First-principles data

Crystal & Space group & measured & Functional & Cell volume per atom [A^3/atom] \\
\hline
CoNi$_{2}$Al$_{3}$ & P2$_{1}$/m, No. 11 & - & PBEsol & 11.6 \\
spinel LiTi2O4 & Fd-3m & volume = 10.55 Å³/atom (diffraction) & GFN1-xTB (tight binding) & 8.0 \\
CaBAs & C2/m, No. 12 & - & r2SCAN & 21.5 \\
PdNiGe$_{2}$ & Pmc2$_{1}$, No. 26 & - & r2SCAN & 14.7 \\
ordered Na$_{0.75}$Li$_{0.25}$BO$_{2}$ & P1, No. 1 & - & PBEsol & 12.2 \\
fcc calcium metal & Fm-3m, No. 225 & volume = 43.63 Å³/atom (299 K, diffraction) & PET-OMat-S (machine-learned potential) & 42.1 \\
ordered VSn$_{0.75}$Ge$_{0.25}$H & P-6m2, No. 187 & - & PBE & 12.3 \\
TlGaAl$_{2}$ & P2/m, No. 10 & - & MACE-MPA-0 (machine-learned potential) & 21.2 \\
As1 Br1 Ca2 & P3m1, no. 156 & - & PBE & 31.8 \\
SrPd$_{2}$As$_{2}$ & I4/mmm, No. 139 & - & MACE-MPA-0 (machine-learned potential) & 20.3 \\
beta-brass (CuZn) & Pm-3m, No. 221 & volume = 12.77 Å³/atom (diffraction) & PBEsol & 12.3 \\
B19 TiPt & Pmma & TiPt (Pm-3m): volume = 16.26 Å³/atom (diffraction) & PET-MAD-S 1.6 (machine-learned potential) & 15.4 \\